isolated Ge impurity in ZrO2 at Δμ(O) = −2 eV by HSE06 → relaxation energy of the first electron 1.75 eV, optical depth of the first electron 2.93 eV, correlation energy U -0.577 eV, binding energy 0.000 eV
boron nitride (BN) in Fmm2, #42, (010) surface plane by r2SCAN+D4 → surface energy 0.17 J/m²
SbPO4F2 in P4/n, #85 by r2SCAN → density 3.22 g/cm³, energy above competing phases -22 meV/atom, cohesive energy 4.53 eV/atom
1T-TiS2 in P-3m1 by r2SCAN+D4 → calculated band gap 0.17 eV [measured: band gap 0.3 eV (CdI2 type, single crystal)]
Nb8Ba3O13(001) in Pmmm, #47, terminated at a different atomic plane by r2SCAN+rVV10 → surface energy 1.35 J/m²
Cd3Te2Cl2 in I213, #199 by HSE06 → calculated band gap 2.55 eV
ErPt2Si2 in I4/mmm, (103) surface by r2SCAN → work function 4.25 eV
platinum (Pt), spin-unpolarized by r2SCAN → volume 15.3 Å³ per atom [measured: Pt (Fm-3m): volume 15.08 Å³/atom (diffraction)]
TaC on 2.5 nm HfO2 and 0.5 nm SiO2, oxygen plane with 3 C by PBEsol interface line-up with HSE06 oxide band edges → effective work function 4.59 eV
Cu2NpSi2 in I4/mmm, #139 by r2SCAN → formation energy -0.51 eV per atom
ordered Ni2Ge0.5Si0.5 in Pmn21, #31 by r2SCAN → net magnetic moment 0.00 μB per atom
Cu2Th3BaGe4 in R-3m, #166 by r2SCAN → volume 25.4 Å³ per atom
RhSrGe in Pnma, #62 by r2SCAN → formation energy -0.65 eV per atom
CdIBr in P-3m1, #164 by r2SCAN+rVV10 → density 5.48 g/cm³, energy above competing phases 16 meV/atom, cohesive energy 2.28 eV/atom
LiIO2Cl2 in Cmcm by r2SCAN → net magnetic moment 0.00 μB per atom
Pd2ZrY in Pmmn, #59 by r2SCAN → net magnetic moment 0.00 μB per atom